Simulation summary

MnV2O4 [I41/amd]
functional: r²SCAN
cell volume per atom: 11 A^3/atom
experiment: MnV2O4 (Fd-3m): volume = 11.04 Å³/atom (diffraction)

Ba2W3O10 [C2/m]
functional: r2SCAN+rVV10
cell volume per atom: 13 A^3/atom

La3Ir2Ga3 [Cmcm]
functional: r²SCAN
cell volume per atom: 23 A^3/atom

Ba15MnP48 [P1]
functional: r2SCAN+rVV10
cell volume per atom: 25 A^3/atom